[GGA-PBEsol] KLaFeBiO6 (F-43m), on the lattice of KLaFeNbO6: mean density of states in a window of roughly ±0.2 eV centred on EF = 0.537 states/eV per atom, spin polarization near the Fermi level = -86.06 %, maximum local spin moment = 2.057 μB
[r²SCAN] NiSi (Pmmn), -3% uniaxial strain along [001]: unit-cell edge length a = 3.047 angstrom, unit-cell parameter b = 3.255 angstrom, lattice parameter c = 4.524 angstrom, mass per unit volume = 6.425 g/cm3, nearest-neighbor distance averaged over all atoms = 2.256 angstrom, shortest Si–X distance (X in the first shell) = 2.256 angstrom [experiment: NiSi (Pmmn): a = 3.027 Å (powder XRD, on the paper's own axes); unstrained NiSi (Pnma): density 5.927 g/cm³ (X-ray)]
[GGA-PBEsol] Pb2SbVO6 (Pmm2, no. 25): volume = 14 Å3/atom
[DFT-LDA] Zr2NCl (P-6m2, no. 187), -1.2% biaxial strain in the (0001) plane: mean density of states in a window of roughly ±0.2 eV centred on EF = 0.341 states/eV per atom, Fermi-surface average of vF = 4.156 10⁵ m/s
[TPSS] ordered Sn0.25Si0.25Ge0.5 (R-3m, no. 166): mean density of states in a window of roughly ±0.2 eV centred on EF = 0.197 states/eV per atom
[Tersoff (force field)] zinc-blende Si0.5Ge0.5 (F-43m, no. 216), -2.25% biaxial strain in the (001) plane, other dimensions held: lowest ω_opt(Γ) (< 0 if imaginary) = 465.9 cm-1
[GGA-PBEsol] rock-salt CdTe (Fm-3m), -1.5% biaxial strain in the (001) plane: volume = 26 Å3/atom [experiment: unstrained CdTe (F-43m): volume 34.01 Å³/atom (diffraction)]
[r²SCAN+rVV10] BAs (P63/mmc), +3% biaxial strain in the (0001) plane: lowest ω_opt(Γ) (< 0 if imaginary) = 27.08 cm-1